DFT results

With optB88-vdW, we obtain for a 2D sheet of 2H-SnS2 [#164] (2 ML) an electron affinity of 5.4 eV. When SnS2 (P-3m1) is measured, the electron affinity is 4.16 eV (single crystal, 300 K, slight surface contamination, possible band bending, XPS and IPES). Calculations on chalcopyrite ZnGeAs2 [#122] with DFT (r2SCAN) yield a volume of 22 Å³ per atom. Experimentally, it has a volume of 22.40 Å³/atom (diffraction). With revPBE+D3(BJ), we obtain for a (0 1 0)-oriented ordered Mg0.5Zn0.5O surface [#59] (film thickness 8.5 Å) (remark: doubtful: it includes the strain energy of another functional's geometry) a surface energy of 1.5 J/m². With PET-OMAD-S (machine-learned potential), we obtain for Ti2PdZn [P4/mmm] (remark: doubtful: it relaxed to a cell whose proportions differ from the given one's by over 8%) a formation energy of -0.4 eV per atom. With DFT (PBEsol), we obtain for a neutral S vacancy (site 1 of 3) in 6H-ZnS (supercell of 36 atoms, under zinc-rich conditions) a formation energy of 2.0 eV. Calculations on Rb2KF3 [C2/c] with DFT (PBEsol) yield a shear modulus (Hill average) of 15.41 GPa, a Young's modulus (Hill average) of 39.45 GPa, a highest zone-centre vibration of the computed cell of 247.8 cm⁻¹, an energy of mixing from KF and RbF in the Fm-3m structure of 5.560 meV/atom, a Poisson's ratio (Hill average) of 0.280 and a longitudinal speed of sound in a polycrystal of 3.783 km/s. With MS2, we obtain for a 2D sheet of YScNb2Se12 a calculated band gap of 0.0 eV. Calculations on the (11-20) surface of WMoN2 [P3m1] (5.8 Å film) with DFT (PBEsol) yield an electron affinity of 4.2 eV. Calculations on a (1 0 0)-oriented rutile GeO2 surface [#136] (film thickness 4.5 Å) with WC yield an ionization energy of 8.6 eV. Calculations on the (110) surface of VAl [P4/mmm] (3.8 Å film) with DFT (PBEsol) yield a work function of 4.4 eV. Calculations on a (10-11)-oriented SnP3 surface [#166] (film thickness 16.3 Å) with DFT (r2SCAN) yield a work function of 4.7 eV. Calculations on monoclinic ZrO2 with HSE06@PBE yield a calculated widest gap near the Fermi level of 5.559 eV and a calculated gap between filled and empty levels of 5.559 eV. As measured, it has a band gap of 5.3 eV. Calculations on a (1 0 0)-oriented HfTiN surface [#31] (film thickness 7.9 Å) with PW91 yield a work function of 2.7 eV. Calculations on the neutral N self-interstitial in w-BN [#186] (supercell of 36 atoms, under nitrogen-rich conditions) with r2SCAN+rVV10 (remark: doubtful: it includes the strain energy of another functional's geometry) yield a formation energy of 9.1 eV. With PBE+D3, we obtain for a (0 0 1)-oriented rock-salt RbCl surface [#225] (film thickness 19.6 Å) an electron affinity of 1.2 eV. In the lab, RbCl (Fm-3m) shows an electron affinity of 0.5 eV (film, photoelectric yield with synchrotron radiation). With DFT (PBE), we obtain for a Cd dopant on a Sc site in Sc2GaN3 [#36] (1 out of 12) (remark: doubtful: it includes the strain energy of another functional's geometry) a substitution energy of 5.6 eV. Calculations on VPt3 [Pm-3m] with revPBE yield a density of states within about 0.2 eV of the Fermi level of 1.069 states/eV per atom, a spin polarisation near the Fermi level of 72.10 % and a largest spin moment on one atom of 1.387 μB. Experimentally, VPt3 (phase not stated) has an ordered moment of 1 μB (for V, 1.7 K, atomically ordered). With DFT (LDA), we obtain for a (001) thin film of CoPt (~9 Å thick ({311} of the parent cubic lattice), outermost Pt replaced by Pd) a calculated band gap of 0.0 eV. With DFT (PBE), we obtain for a (1 1 0)-oriented chalcopyrite AgGaS2 surface (film thickness 5.9 Å) (remark: doubtful: it includes the strain energy of another functional's geometry) a surface energy of 0.4 J/m². With DFT (PBEsol), we obtain for Y substituting for Sr in SrPt2 [Fd-3m] (1 in 8) a density of states within about 0.4 eV of the Fermi level of 0.582 states/eV per atom. Calculations on a (11-20)-oriented ordered Mg0.25Zn0.75S0.5Se0.5 surface [#156] (film thickness 7.8 Å) with MACE-MPA-0 (machine-learned potential) yield a surface energy of 0.3 J/m². Calculations on the (110) surface of BaPbSO6 [F-43m] (5.9 Å film) with DFT (PBE) (remark: doubtful: the cells may differ in a second way, such as a distortion that only some of them made, so their differences needn't come from the stated change) yield a density of states within about 0.2 eV of the Fermi level of 1.359 states/eV per atom. Calculations on an As dopant on a Pb site in In4Sn3Pb [#121] (1 out of 4) with DFT (PBEsol) yield a substitution energy of -0.3 eV. With GFN1-xTB (tight binding), we obtain for a Cl dopant on a S site (site 1 of 3) in a sheet of NbMoS3Se (16.7% Cl-doped) (remark: doubtful: the average over energy may be far from the value at the Fermi level itself, and can even change the other way) a density of states within about 0.4 eV of the Fermi level of 0.406 states/eV per atom. Calculations on a (0001)-oriented corundum-type In2O3 surface (film thickness 9.7 Å) with DFT (PBEsol) yield an electron affinity of 5.2 eV. Experiment gives In2O3 (Ia-3) an electron affinity of 4.5 eV. Calculations on HgZn5Se6 [#6] with DFT (PBEsol) yield a formation energy of -0.6 eV per atom. With DFT (PBE), we obtain for Ti2Ni2SnSi [Pmn21] a formation energy of -0.5 eV per atom. Calculations on a (0 0 1)-oriented monoclinic Ag2CO3 surface (film thickness 9.8 Å) with DFT (LDA) yield an ionization energy of 6.4 eV. With PET-OMat-S (machine-learned potential), we obtain for a P dopant on a Se site in YSe [#139] (-2.4% (001) epitaxial strain, dopant fraction 1/16) a substitution energy of -0.3 eV. With DFT (PBE), we obtain for a neutral W vacancy in ordered W0.5Mo0.5S2 [#160] (simulation box of 24 atoms) a calculated gap between filled and empty levels of 0.000 eV. With DFT (PBEsol), we obtain for a (0 0 1)-oriented rock-salt ZrN surface [#225] (film thickness 4.6 Å) a work function of 2.7 eV. In experiments on ZrN (Fm-3m), the work function is 3.9 eV. Calculations on a W dopant on a Hf site (next to 6 Hf, 2 Y and 4 Zr) in YHf2Zr [#25] (25% W-doped) with TPSS yield a density of states within about 0.4 eV of the Fermi level of 1.159 states/eV per atom.